The v_{As} (q = 0) defect in Ge2As2Te5 [P-3m1] (supercell size: 36 atoms, reference: pure elements) was studied in rev-vdW-DF2 (remark: doubtful), where its defect formation energy equals 0.51 eV.
The Ni_{Al} (q = 0) defect (next to 7 Al, 1 Ni and 3 Ru) in RuNiAl6 [P-6m2] (supercell size: 32 atoms, reference: pure elements) was studied in DFT-r2SCAN (remark: doubtful: it includes the strain energy of another functional's geometry), where its defect formation energy equals -1.05 eV.
Within SevenNet-l3i5 (machine-learned potential), HfTiSi2O8 [Imm2] is found to have a formation energy from the elements of -2.82 eV atom⁻¹.
The Hf_{Ti} (q = 0) defect in Pb2HfTiO6 [Pmm2] (40-atom supercell) was studied in DFT-HSE06, where its calculated widest gap in the density of states around E_F equals 3.402 eV and its calculated occupied-unoccupied gap equals 3.402 eV.
Within DFT-PBE, a neutral Sc vacancy (6-fold site) in ScGaO3 [Cm] (30-atom cell) is found to have an avg. 1NN radial relaxation around the defect (+ outward, − inward) of 0.231 angstrom and a maximum displacement of a host atom from its unrelaxed position of 0.450 angstrom.
Within DFT-PBE, Co3Ni3Sb2 [P4mm] (remark: doubtful: the average over energy may be far from the value at the Fermi level itself, and can even change the other way) is found to have a spin polarization near the Fermi level of -11.78 %.
Within PBE0@PBE, a (010)-oriented surface of ordered Al0.75Ga0.25P [Cm] (7.7-Å-thick slab) is found to have a calculated bandgap energy of 3.25 eV.
Within DFT-PBEsol, Ga2Al3 [C2/m] (remark: doubtful) is found to have a N(E) within ~0.4 eV of E_F of 0.357 states/eV per atom.
Within DFT-PBE, the (100) surface of CaPd2Ge2 [I4/mmm] (4.4 Å film) is found to have a vacuum work function of 4.01 eV.
A (10-10)-oriented surface of AuCuSn2 [P-3m1] (3.7-Å-thick slab) was studied in DFT-PBEsol, where its γ_surf equals 0.71 J m-2.
A (100)-oriented surface of anti-K2NiF4-type Ca4P2O (4.5-Å-thick slab) was studied in DFT-HSE06, where its EA equals 1.80 eV.
A neutral C interstitial in HfTiGe2Si2 [F222] (36-atom cell, from the pure elements) was studied in r2SCAN+SOC (remark: doubtful: it includes the strain energy of another functional's geometry), where its defect formation energy equals 1.40 eV.
Within DFT-PBEsol, K2Zn6O7 [P4_2/mnm] is found to have a volume of 13.0 A^3/atom. Measurements on K2Zn6O7 (P42nm) find a volume of 13.20 Å³/atom (diffraction).
Within GFN1-xTB (tight binding), Si4C3Sn [Cm] is found to have a volume of 14.3 A^3/atom.
Within PBE+D3(BJ), In4Al2Se3S3 [Cm] is found to have a formation energy from the elements of -0.58 eV atom⁻¹.
Within DFT-r2SCAN, WMoIrCoCu4 [Amm2] is found to have a formation energy from the elements of 0.24 eV atom⁻¹.
ordered BaSe0.25S1.75 [P1] was studied in DFT (LDA) (remark: doubtful), where its total (electronic + ionic) dielectric constant equals 10.7.
Within DFT (LDA), a (110)-oriented surface of cubic TlI (11.9-Å-thick slab) is found to have a calculated bandgap energy of 1.65 eV. In experiments on bulk TlI (Cmcm), the band gap is 2.79 eV.
Within PET-OMAD-S (machine-learned potential), TiC [P6_3/mmc] is found to have a volume of 12.0 A^3/atom. When TiC (Fm-3m) is measured, the volume is 10.13 Å³/atom (diffraction).
Within MS2, Au4CoCuSn2 [I4mm] (remark: doubtful: the cell and its end members may not have kept one structure) is found to have an E_mix (ref. Au2CuSn and Au2CoSn, both P4mm) of 37.95 meV per atom.
Within DFT-PBE, ordered Si1.5Ge0.5C [I-4m2] is found to have a N(E) within ~0.2 eV of E_F of 0.196 states/eV per atom.
Cu2InAlO4 [P-3m1] was studied in DFT-PBEsol, where its lowest zone-centre optic mode frequency (negative when imaginary) equals 44.26 cm⁻¹ and its average ε_∞ equals 5.546.
A (110)-oriented surface of zinc-blende Si0.5Ge0.5 (21.8 Å thick hydrogen-passivated film) was studied in HSE06@PBE, where its calculated minimum direct band gap equals 1.472 eV.
Within DFT-HSE06, ordered Sn0.5Ge0.5Te [P4/mmm] is found to have a calculated bandgap energy of 0.00 eV.
Within DFT-HSE06, the (11-20) surface of CdHgZnSe3 [P3m1] (6.3 Å film) is found to have an EA of 3.93 eV.
Within SevenNet-0 (machine-learned potential), Ti3Co2NiSi2Ge [Pm] is found to have a bulk elastic modulus of 164 GPa.
The (11-20) surface of CoPd [R-3m] (5.3 Å film) was studied in DFT-PBEsol, where its γ_surf equals 2.07 J m-2.
Ga4AlIn3O12 [R3] was studied in MACE-MPA-0 (machine-learned potential), where its bulk elastic modulus equals 178 GPa.
A (0001)-oriented surface of Sn [P6_3/mmc] (7.7 Å thick hydrogen-passivated film) was studied in DFT-PBE, where its distance between the slab's top and bottom atomic planes, not counting H equals 4.650 angstrom and its d_min (non-H atoms only) equals 2.850 angstrom.
A slab model of the (0001) surface of Re3Ni (~9 Å thick, outermost Ni replaced by Pd) was studied in DFT-PBE, where its N(E) within ~0.2 eV of E_F equals 0.562 states/eV per atom.
The (11-20) surface of MgZnSe2 [R3m] (6.1 Å film) was studied in PBE+D3(BJ), where its EA equals 3.48 eV.
Within PET-OMAD-S (machine-learned potential), Ti4PdPt3Sn4 [P-43m] is found to have a formation energy from the elements of -0.80 eV atom⁻¹.